We ran DFT (r2SCAN) on the (0 0 1) surface of La3Co in Pnma, No. 62 (9.7 Å thick film) and found that its electronic DOS in a window of about ±0.2 eV centered on the Fermi energy is 1.335 states/eV per atom.

We ran DFT (LDA) on a Hf_Ti center in TiIrCo2 in P4/mmm, No. 123 (substitution level 1/8) and found that its electronic DOS in a window of about ±0.4 eV centered on the Fermi energy is 1.244 states/eV per atom.

When the (1 1 0) surface of HfTiCu in I4mm, No. 107 (4.3 Å thick film) is calculated with hybrid DFT (HSE06), the electronic DOS in a window of about ±0.2 eV centered on the Fermi energy is 0.971 states/eV per atom.

When the (1 1 0) surface of TiMoC in I41md, No. 109 (4.5 Å thick film) is calculated with BEEF-vdW, the electronic DOS in a window of about ±0.2 eV centered on the Fermi energy is 0.727 states/eV per atom.

We ran DFT-PBEsol on a Vac_Sn^0 center in PbSnS2 in R-3m, No. 166 (pure-element reservoirs, 32-atom supercell) and found that its ΔE_f is 1.2 eV.

We ran hybrid DFT (HSE06) on the (0 1 0) surface of Pb5S2SeTe2 in Imm2, No. 44 (12.4 Å thick film) and found that its EA is 3.1 eV.

When Zr6PdSe2 in P-62m, No. 189 is calculated with PET-MAD-S 1.6 (machine-learned potential), the minimum optical phonon frequency ω_min at the Γ point (imaginary modes negative) is 83.10 cm^-1.

When ZrS3 in P21/m, No. 11 is calculated with r2SCAN+rVV10, the unit-cell parameter a is 5.148 Å, the lattice parameter b is 3.637 Å and the length of lattice vector c is 9.008 Å. Experimentally, ZrS3 (P21/m) has a = 5.124, b = 3.624, c = 8.98 Å (diffraction, on the paper's own axes).